crystal  space group  system  functional  remark  result  observed
tetragonal Ti5Co3Al2(110) slab  P4/mmm  6.1 Å film  PET-OMat-S (machine-learned potential)  -  surface energy γ 1.7 J/m2  -
tetragonal Ca2Pt3InAl4  P-4m2  -  DFT-r2SCAN  -  density of electronic states g(E) within roughly 0.4 eV on either side of the Fermi level 0.444 states/eV per atom  -
monoclinic Zn3Ta2O8  C2/c  P at the O position (site 4 of 4), 1 in 16  r2SCAN+D3(BJ)-ATM  -  net spin magnetisation per cell 1 Bohr magnetons; largest single-site spin moment (m_max) 0.432 Bohr magnetons  -
rhombohedral Ti2V3Fe  R-3m  neutral Fe on the vanadium site, 24-atom cell, from the pure elements  DFT-r2SCAN  -  formation energy E_f -0.1 eV  -
monoclinic Zn3Cd3S2SeTe3  Cm  -  DFT-PBEsol  -  hole conductivity effective mass (directional harmonic mean) 0.181 m₀; mixing energy relative to Cd6S2SeTe3 and Zn6S2SeTe3 in the Cm structure 2.397 meV/atom  -
Au2Cu3In  P-62m  (10-10) surface, 12.7 Å film  r2SCAN+SOC  doubtful: it includes the strain energy of another functional's geometry  surface energy γ 1.1 J/m2  -
tetragonal Sc4Ge2O  I4/mmm  Si at the Ge position, 1 in 10  DFT-r2SCAN  -  substitutional energy 0.3 eV  -
La3MnRu5Sb6  P2  far pair  optPBE-vdW  doubtful: it includes the strain energy of another functional's geometry  pair interaction energy E_int (negative values indicate attraction) 0.115 eV  -
rhombohedral Mn3Sb2(10-11) slab  R-3m  4.5 Å film  PBEsol+DMFT  -  largest lasting magnetic moment of any d shell in the paramagnetic regime 3.093 Bohr magnetons; maximum instantaneous local moment of a d shell 3.363 Bohr magnetons  -
cubic TaFeRhZn  F-43m  -  DFT-r2SCAN  -  density of electronic states g(E) within roughly 0.4 eV on either side of the Fermi level 0.245 states/eV per atom  -
trigonal ordered Cd0.625Zn0.375S  P3m1  -  DFT-HSE06  -  calculated largest eigenvalue gap in the neighborhood of the Fermi level 2.267 eV; calculated electronic gap between occupied and empty levels 2.267 eV  -
trigonal Sn3PtS4Se4  P3m1  Sb at the Sn position (site 1 of 3), 1 in 9  r2SCAN+rVV10  -  unit cell dimension a 3.713 angstrom; c 23.57 angstrom; mean dopant–neighbour distance over the 6 closest atoms 2.725 angstrom; change in average atomic volume 0.512 %  -
α-CaAlF5  -  -  DFT-HSE06  -  atomic volume 13 Å³ per atom  volume 13.09 Å³/atom (diffraction)
tetragonal HfNi2Si2  I4/mmm  As at the Si position, 1 in 18  DFT-r2SCAN  -  substitutional energy 0.6 eV  -
tetragonal BaPdSiGe2  I4mm  Sn at the Ge position, 1 in 10  MS-B86bl  -  density of electronic states g(E) within roughly 0.4 eV on either side of the Fermi level 0.347 states/eV per atom  -
CdI2-type VBr2  P-3m1  sheet, 4 layers  DFT (LDA)  not the ground state  electron affinity 3.9 eV  -
LiGaMn2O6  R3  neutral O vacancy (site 1 of 2), 40-atom cell  PBEsol+DMFT  -  largest lasting magnetic moment of any d shell in the paramagnetic regime 3.768 Bohr magnetons; maximum instantaneous local moment of a d shell 3.878 Bohr magnetons  -
Hf2AlN  R-3m  (11-20) surface, 9.5 Å film  DFT-HSE06  -  density of electronic states g(E) within roughly 0.2 eV on either side of the Fermi level 0.307 states/eV per atom  -
Ag2V4O11  P-1  Zr substituting for V (site 2 of 2), 1 in 8  r2SCAN-L  -  net spin magnetisation per cell 1 Bohr magnetons; largest single-site spin moment (m_max) 0.414 Bohr magnetons  -
tetragonal Y3Au2Ga(110) slab  P4/mmm  5.0 Å film  DFT-PBEsol  -  electron work function 3.4 eV  -
orthorhombic ordered Zr1.5Ti1.5CN2  Pmm2  -  r2SCAN+rVV10  -  density of electronic states g(E) within roughly 0.4 eV on either side of the Fermi level 0.328 states/eV per atom  -
HfZr4Zn5  P4/mmm  (110) surface, 7.0 Å film  SOGGA  doubtful: it includes the strain energy of another functional's geometry  surface energy γ 2.0 J/m2  -
SrPd4In  F-43m  -  BEEF-vdW  -  density of electronic states g(E) within roughly 0.4 eV on either side of the Fermi level 0.462 states/eV per atom  -
tetragonal Mg2ZnN2  I4/mmm  -  r2SCAN+D3(BJ)-ATM  -  E_form -0.6 eV atom⁻¹  -
hexagonal Ti4C2AsSe  P-6m2  -  DFT (LDA)  -  density of electronic states g(E) within roughly 0.4 eV on either side of the Fermi level 0.490 states/eV per atom  -
tetragonal ScNbPd6  P4/mmm  neutral Nb on the Sc site, 32-atom cell  DFT-r2SCAN  -  average outward movement of the atoms coordinating the defect site -0.031 angstrom; largest atomic shift in the host crystal 0.037 angstrom  -
Sc2ZrNi4Si4  Immm  -  rSCAN  -  density of electronic states g(E) within roughly 0.4 eV on either side of the Fermi level 0.498 states/eV per atom  -
monoclinic ordered Zn0.75Hg0.25Se0.5Te0.5  Cm  -  DFT-PBEsol  -  atomic volume 27 Å³ per atom  -
rhombohedral ordered Mg0.4Cd0.6S0.8Te0.2  R3m  neutral Mg vacancy defect (next to 1 S and 3 Te), 40-atom cell  r2SCAN+D3(BJ)-ATM  doubtful  net spin magnetisation per cell 0.222 Bohr magnetons; largest single-site spin moment (m_max) 0.053 Bohr magnetons  -
delta′-NbN  P63/mmc  As substituting for Nb, 1 in 24  r2SCAN+rVV10  -  substitutional energy 5.6 eV  -
Cd2Hg4Se3Te3  Cm  neutral Se-on-Te antisite (next to 1 Cd and 3 Hg), 36-atom cell, from the pure elements  rev-vdW-DF2  -  formation energy E_f 0.0 eV  -
orthorhombic La2TiMn3B4  C222  -  DFT-PBEsol  -  density of electronic states g(E) within roughly 0.4 eV on either side of the Fermi level 0.718 states/eV per atom; spin polarization near E_F 1.56 %; largest single-site spin moment (m_max) 1.062 Bohr magnetons  -